Computed values

| crystal | symmetry | experiment | method | remark | average volume per atom [Å³ per atom] |
|---|---|---|---|---|---|
| AgAuCuSn | P3m1 | - | PET-OMAD-S (machine-learned potential) | - | 19.1 |
| Na₂Au | I4/mcm | volume = 25.31 Å³/atom (diffraction) | LDA | - | 23.1 |
| Hf₆NbVN₈ | P2/m | - | r²SCAN | doubtful | 11.2 |
| HfZrCN | P3m1 | - | PBEsol | - | 12.1 |
| TaNbSb2 | Imm2 | - | PET-OMat-S (machine-learned potential) | - | 21.6 |
| PtFeCo₆ | Fm-3m | - | PET-OMat-S (machine-learned potential) | - | 11.7 |
| YSc₂InN₄ | I4/mmm | - | PBEsol | - | 12.4 |
| TiSnS₄ | Imma | - | PBEsol | - | 21.2 |
| ordered WSe₁.₅Te₀.₅ | P2₁/m | - | PBE+D3(BJ) | - | 21.0 |
| ZrSnO₄ | I4₁/a | - | r²SCAN | - | 11.5 |
| Zn3Tl3AlGa2O12 | Cm | - | PBE | - | 12.6 |
| TaWTe₄ | Cm | - | PBE+D3(BJ) | - | 24.7 |
| CsRbO2 | Pmmn | - | r²SCAN | - | 24.3 |
| metallic rhodium (Rh) | - | volume = 13.75 Å³/atom (diffraction) | PBEsol | - | 13.5 |
| Bi2S3 | R-3m | Bi2S3 (Pnma): volume = 24.91 Å³/atom (diffraction) | r2SCAN+rVV10 | - | 26.1 |
| ordered Al₀.₅Ga₀.₅N | P4/mmm | - | r²SCAN | - | 8.9 |
| zinc-blende MgSe | F-43m | - | PBEsol | - | 26.1 |
| HfVO₄ | Cmmm | - | MACE-MPA-0 (machine-learned potential) | - | 11.6 |
| ordered Cs₀.₈₇₅K₀.₁₂₅F | Fm-3m | - | PBEsol | - | 25.5 |
| ordered In₀.₆Al₀.₄As₀.₄Sb₀.₆ | Imm2 | - | PET-MAD-S 1.6 (machine-learned potential) | - | 29.8 |
| ordered In₀.₅Ga₀.₂₅Sc₀.₂₅N | I-4 | - | r2SCAN+D3(BJ) | - | 14.0 |
| TeSe3O12 | P-1 | - | PBE | - | 10.9 |
| In3Ga3SbP5 | P31m | - | PET-OMat-S+D3(BJ) (machine-learned potential) | - | 24.1 |
| ordered Al₀.₇₅Ga₀.₂₅As | P-43m | - | PBEsol | - | 23.0 |